DFT results

tetragonal Ba₂AgZn₄Ge₃ (P4̄m2)
functional: optB88-vdW
density of states within about 0.4 eV of the Fermi energy: 0.346 states/eV per atom

tetragonal Ag₂HgGeTe₄ (I4̄), Cd-on-Hg substitution (Cd_Hg), 1 out of 4
functional: HSE06
remark: doubtful: it includes the strain energy of another functional's geometry
ΔE_sub: -0.58 eV

Ni2Cu4Sn7Sb (Pm)
functional: PET-OMat-S (machine-learned potential)
formation energy from the elements: -0.05 eV/atom

V-phase Sc₂AlSi₂(100) surface, 16.4 Å thick layer
functional: HSE06
remark: doubtful: it includes the strain energy of another functional's geometry
surface energy per unit area: 1.54 J/m^2

rhombohedral ordered Cd₀.₂Zn₀.₈S₀.₄Te₀.₆(112̄0) surface (R3m), 6.2 Å thick layer
functional: PBEsol
ionization potential: 5.47 eV

tetragonal Mg₃PtAu₂(110) surface (P4/mmm), 6.7 Å thick layer
functional: r²SCAN+SOC
workfunction: 4.18 eV

monoclinic VPd₂ (C2/m)
functional: PBEsol+DMFT
long-time d-shell moment in the paramagnet (maximum over sites): 0.624 Bohr magnetons
maximum equal-time d-shell moment: 2.100 Bohr magnetons
mass enhancement m*/m: 1.486

tetragonal Mg₄ZrZn₅ (P4/mmm)
functional: PBEsol
remark: without LO-TO splitting
highest-frequency Γ mode without LO–TO splitting: 245 cm^-1

RhIn2 (Fm-3m), (111) surface, 3.6 Å film
functional: PET-OMAD-S (machine-learned potential)
surface energy per unit area: 0.90 J/m^2

rhombohedral SiSbTe₃ (R3̄), sheet, 4 ML
functional: HSE06+D3
calculated bandgap: 1.10 eV
expt.: bulk SiSbTe3 (R-3): band gap = 0.6 eV (powder, optical absorption edge)

trigonal ordered In₀.₁₂₅Ga₀.₅Al₀.₃₇₅N (P3m1), neutral N monovacancy (V_N) (site 8 of 8), 48-site supercell, all Δμ = 0 relative to the elemental phases
functional: PBEsol
formation energy E_f: 4.87 eV

trigonal BaRuSbO₆ (P312), neutral H at an interstitial site (Hᵢ), 27 atoms per supercell
functional: PBEsol
density of states within about 0.4 eV of the Fermi energy: 0.221 states/eV per atom
spin polarisation in the vicinity of the Fermi level: -36.09 %
net spin magnetisation per cell: 7.999 Bohr magnetons
largest local spin magnetic moment μ_spin: 1.798 Bohr magnetons

monoclinic La₄AuBr₅(010) surface (C2/m), 8.1 Å thick layer
functional: vdW-DF2
workfunction: 2.97 eV

barium copper sulfide fluoride, (100) film, ~8 Å thick, outermost F replaced by H
functional: PBEsol
CBM depth below vacuum: 2.04 eV

HfNb2VO8 (Cmmm), P substituting for O (next to 1 Hf and 2 Nb), 1 in 16
functional: WC
density of states within about 0.4 eV of the Fermi energy: 0.357 states/eV per atom
spin polarisation in the vicinity of the Fermi level: 80.41 %
net spin magnetisation per cell: 4.996 Bohr magnetons
largest local spin magnetic moment μ_spin: 2.024 Bohr magnetons

GaO (P41212), (001) surface, 13.5 Å film
functional: HSEsol
workfunction: 5.37 eV

tetragonal ordered Sc₀.₆₂₅In₀.₃₇₅N (P4mm), S-on-N substitution (S_N) (site 8 of 8), doped with 12.5% sulfur
functional: HSE06
calculated E_gap (HOMO-LUMO): 0.000 eV

rhombohedral Ti₂Pd₂Sn (R3̄m)
functional: PET-OMat-S (machine-learned potential)
lowest zone-centre optic mode frequency (negative when imaginary): 97.42 cm^-1

cubic Y₂IrNi(110) surface (Fm3̄m), 11.9 Å thick layer
functional: mBEEF
density of states within about 0.2 eV of the Fermi energy: 0.558 states/eV per atom

tetragonal Ta₂Mo (P4/nmm)
functional: PBEsol
incompressibility: 229 GPa

orthorhombic TiMo₆(100) surface (Fmmm), 6.3 Å thick layer
functional: LDA
workfunction: 4.21 eV

rhombohedral CuPd₄O₈ (R3m)
functional: WC
remark: doubtful: it includes the strain energy of another functional's geometry
excess enthalpy over a mechanical mixture of F4̄3m Cu₅O₈ and F4̄3m Pd₅O₈: 1.113 meV atom⁻¹

orthorhombic ordered Hf₀.₅Zr₀.₅NbSn (Fmm2)
functional: PBEsol+DMFT
long-time d-shell moment in the paramagnet (maximum over sites): 0.113 Bohr magnetons
maximum equal-time d-shell moment: 1.725 Bohr magnetons
mass enhancement m*/m: 1.063

tetragonal TiAl₂ (I4₁/amd), Bi-on-Ti substitution (Bi_Ti), 1 out of 8
functional: rev-vdW-DF2
remark: doubtful: it includes the strain energy of another functional's geometry
ΔE_sub: 3.66 eV

Ti5Ge3N (P63/mcm), C substituting for N, 1 in 4
functional: PBEsol
ΔE_sub: 1.97 eV

rhombohedral Zn₃AlGa₄ (R3̄m)
functional: r²SCAN
density of states within about 0.4 eV of the Fermi energy: 0.320 states/eV per atom

bcc elemental tantalum
functional: HSE06
density of states within about 0.2 eV of the Fermi energy: 1.059 states/eV per atom
average Fermi velocity: 7.140 10⁵ m/s

tetragonal ordered MnPt₅As₀.₅P₀.₅ (I4/mmm)
functional: BEEF-vdW
remark: doubtful: it includes the strain energy of another functional's geometry
formation energy from the elements: -0.33 eV/atom

ZrGa2Al3, (001) film, about 12 Å thick (on the ordered crystal's own axes), with In for the outermost Al
functional: N12
workfunction: 3.66 eV

monoclinic Ba₂LaHfO₆ (C2/m), Nb-on-Hf substitution (Nb_Hf), 1 out of 4
functional: PBEsol
density of states within about 0.4 eV of the Fermi energy: 0.757 states/eV per atom

cubic Hf₄Ru₇Ge₆ (Im3̄m), Y-on-Hf substitution (Y_Hf), 1 out of 8
functional: TASK
density of states within about 0.4 eV of the Fermi energy: 0.460 states/eV per atom

orthorhombic InAl₂PSb₂ (Imm2)
functional: r²SCAN
electron effective mass m*: 0.21 m_e